## ordered PbS0.5Se0.5 [P3m1]
PET-OMAD-S (machine-learned potential) results
lowest optical phonon at the zone centre (negative if imaginary): 31.29 cm⁻¹

## Sr2NiSn3O9 [Fmm2]
r2SCAN results
net magnetic moment: 0.13 μB per atom

## GdRu3Si2 [P6/mmm]
PBEsol results
density of states within about 0.2 eV of the Fermi level: 0.876 states/eV per atom
spin polarisation near the Fermi level: 9.74 %
largest spin moment on one atom: 6.811 μB

## H2O [P42nm], uniaxial strain ε = +2.4% along [001]
LDA results
volume: 5.3 Å³ per atom
measured: unstrained H2O (R-3): volume = 8.32 Å³/atom (diffraction)

## ordered Sc0.8Al0.2N [C2/m], -2% isotropic strain within the (010) plane
PBE results
remark: doubtful: the gap is so narrow that the bands may be crossed or inverted
calculated smallest direct gap: 1.244 eV

## YHg [Pm-3m], -1% isotropic strain within the (001) plane
LDA (VWN) results
density of states within about 0.2 eV of the Fermi level: 1.202 states/eV per atom
mean Fermi velocity: 3.117 10⁵ m/s

## Mo4S6TeSe, free-standing 2D crystal, isotropic in-plane strain of -1.5%
PBEsol results
mean distance to the nearest neighbour: 2.416 Å
height between the outermost atoms: 3.527 Å
shortest distance from S to its first shell of neighbours: 2.377 Å
longest distance from S to its first shell of neighbours: 2.394 Å

## Cu2RhPt [P3m1]
PBEsol results
formation energy: 0.04 eV per atom